Calculated properties

YZrZn₂ (P4/mmm) was studied in r²SCAN, where its unit cell dimension a equals 3.435 Å, its cell parameter along the c axis equals 6.881 Å, its density equals 6.357 g/cm3, its average distance from each atom to its closest neighbor equals 2.931 Å and its mean nearest-neighbour (NN) distance of zinc for a coordination number of 9 equals 2.993 Å.

Sc4As3S (Cmmm) was studied in r²SCAN, where its unit cell dimension a equals 7.659 Å, its unit-cell edge length b equals 10.82 Å, its cell parameter along the c axis equals 3.828 Å, its density equals 4.571 g/cm3, its average distance from each atom to its closest neighbor equals 2.704 Å and its minimum first-shell distance around Sc equals 2.703 Å.

GeSe (I4/m) was studied in r2SCAN+rVV10, where its unit cell dimension a equals 11.08 Å, its cell parameter along the c axis equals 3.645 Å, its density equals 4.503 g/cm3, its average distance from each atom to its closest neighbor equals 2.521 Å and its mean nearest-neighbour (NN) distance of germanium for a coordination number of 3 equals 2.562 Å. Experiment gives GeSe (orthorhombic, Pnma) a density of 5.6 g/cm³ (298 K).

Within HSE, Tl₂SiSe₃ (P1̄) (-1.6% biaxial strain in the (001) plane) is found to have a unit cell dimension a of 7.004 Å, a unit-cell edge length b of 6.979 Å, a cell parameter along the c axis of 8.924 Å, a density of 6.076 g/cm3, an average distance from each atom to its closest neighbor of 2.548 Å and a minimum first-shell distance around Si of 2.232 Å. In experiments on Tl2SiSe3 (P-1), a = 6.875, b = 6.866, c = 8.731 Å (X-ray diffraction, on the paper's own axes). In experiments on unstrained Tl2SiSe3 (triclinic, P-1), the density is 6.49 g/cm³ (X-ray density).

Be₂Hg₂STe₃ (Pmm2) was studied in HSE, where its unit cell dimension a equals 4.102 Å, its unit-cell edge length b equals 4.167 Å, its cell parameter along the c axis equals 12.17 Å, its density equals 6.660 g/cm3 and its average distance from each atom to its closest neighbor equals 2.512 Å.

Within r²SCAN, Zn2GeO4 (I-42m) is found to have a unit cell dimension a of 4.744 Å, a cell parameter along the c axis of 8.137 Å, a density of 4.850 g/cm3 and an average distance from each atom to its closest neighbor of 1.817 Å. Experiment gives Zn2GeO4 (R-3) a density of 4.823 g/cm³.

Within GGA-PBEsol, MgZr₆Sn (P6̄m2) is found to have a unit cell dimension a of 6.243 Å, a cell parameter along the c axis of 5.117 Å, a density of 6.637 g/cm3 and an average distance from each atom to its closest neighbor of 3.099 Å.

defect chalcopyrite MnGa₂S₄ (+3% biaxial strain in the (001) plane) was studied in HSE, where its unit cell dimension a equals 5.676 Å, its cell parameter along the c axis equals 9.923 Å, its density equals 3.351 g/cm3 and its out-of-plane strain ε_⊥ for the (001) orientation equals -3.478 %. In the lab, unstrained MnGa2S4 (I-4) shows a = 5.46 Å (single crystal, X-ray diffraction). In the lab, unstrained MnGa2S4 (α, C2/c) shows a density of 3.6 g/cm³ (X-ray density).